GGA-PBEsol run on monoclinic silver orthovanadate, +1.5% biaxial strain in the (001) plane finished: average volume per atom = 14.2 A^3/atom [experiment: unstrained Ag3VO4 (C2/c): volume = 14.58 Å³/atom (100 K, diffraction)]
GGA-PBE run on Ga6P5As (space group Cm) finished: average volume per atom = 21.5 A^3/atom
GGA-PBEsol run on LuScTa2Se8 (space group Cm) finished: average volume per atom = 26.4 A^3/atom
GGA-PBE run on Ru2PdPtSi2 (space group P-6m2) finished: average volume per atom = 13.9 A^3/atom